DFT results

HISS gives orthorhombic Ti2NbHfN4 in Cmmm a calculated band gap of 0.00 eV. HSE gives orthorhombic OsRe in Pmma a calculated band gap of 0.00 eV. HSE predicts that monoclinic ordered Mg0.25Cd0.25Zn0.5Se0.75S0.25 in Cm has a calculated band gap of 2.48 eV. LDA (VWN) gives trigonal InBiAu2Cu in P3m1 a calculated band gap of 0.00 eV. HSE predicts that monoclinic ordered GaP0.5As0.5 in P21/m has a calculated band gap of 1.11 eV. In experiments on GaP0.5As0.5 (alloy, F-43m), the band gap is 2.05 eV. HSE predicts that Ca4Cu4Sb3As in I4mm has a calculated band gap of 0.00 eV. HSE gives trigonal Ga2Ag2LaMg in P-3m1 a calculated band gap of 0.00 eV. HSE predicts that trigonal Sn2TaS2Se4 in P3m1 has a calculated band gap of 0.00 eV. HSE predicts that orthorhombic ordered Hf0.5Ti0.5SiO4 in C222 ([010] axis strained uniaxially by -1.5%) has a calculated band gap of 4.05 eV. HSE gives orthorhombic ordered In0.6Al0.4P0.6As0.4 in Imm2 ((001) biaxial strain, ε = -2%) a calculated band gap of 1.62 eV. B3LYP predicts that Mg5S4Te in I-4 has a calculated band gap of 4.29 eV. HSE gives trigonal MgBaAsH in P3m1 a calculated band gap of 2.48 eV. vdW-DF-cx gives Hf2Mo in I4/mmm (on the lattice of Nb2Mo) a calculated band gap of 0.00 eV. SCAN predicts that tetragonal In2AgAsTe2 in I-4m2 has a calculated band gap of 0.00 eV. r2SCAN0 predicts that orthorhombic ordered Cs0.5Rb0.5CN in Pmm2 has a calculated band gap of 7.59 eV. AK13 predicts that ScPO4 in Cmmm has a calculated band gap of 2.20 eV. In experiments on ScPO4 (I41/amd), the optical gap is 7.5 eV (powder, exciton peak in VUV luminescence excitation spectrum). r2SCAN+SOC gives tetragonal ZrZnIr2 in I4/mmm a calculated band gap of 0.00 eV. HSE predicts that trigonal ordered Cd0.5Zn0.5Se in P3m1 has a calculated band gap of 1.68 eV. In the lab, Cd0.5Zn0.5Se (alloy, F-43m) shows a band gap of 2.1 eV (experimental value quoted from Adachi's 2009 compilation). GGA-PBEsol gives trigonal Al2SrH2 in P-3m1 (keeping the SrGa2H2 lattice) a calculated band gap of 0.00 eV. TASK gives rhombohedral RhRbCs2F6 in R-3 a calculated band gap of 2.92 eV. HSE06@PBE predicts that sellaite (magnesium fluoride) ([001]–[110] shear strain: +3%) has a calculated band gap of 9.33 eV. In experiments on unstrained MgF2 (P42/mnm), the band gap is 12.0 eV. MS-B86bl predicts that tetragonal InAu2Y3 in P4/mmm (+2% biaxial strain in (100), no Poisson relaxation) has a calculated band gap of 0.00 eV. ωB97X predicts that triclinic NBrCl in P-1 ((100) biaxial strain, ε = +0.8%) has a calculated band gap of 8.18 eV. vdW-DF3-opt2 gives HfZrSe2Te2 in P3m1 a calculated band gap of 0.00 eV. HSE06+D3(BJ) gives monoclinic SnGe5P6 in Cm a calculated band gap of 0.00 eV. B1WC predicts that tetragonal Sr2LiPO in P4/mmm (keeping the LiSr2AsO lattice) has a calculated band gap of 0.90 eV. HSE gives tetragonal Al2MgTe4 in P4/nbm a calculated band gap of 0.58 eV. r2SCAN+rVV10 gives rhombohedral BiSb3 in R-3m a calculated band gap of 0.00 eV. HSEsol+SOC predicts that rhombohedral AgCuScNaCl6 in R3 has a calculated band gap of 3.72 eV. LDA (VWN) gives rhombohedral NiTiSi4 in R-3m a calculated band gap of 0.00 eV. PBE0 gives orthorhombic InSbS3 in Cmc21 (+2.4% strain along [010], no Poisson relaxation) a calculated band gap of 1.78 eV. r²SCAN gives BaRh2Mg3 in P6/mmm a calculated band gap of 0.00 eV.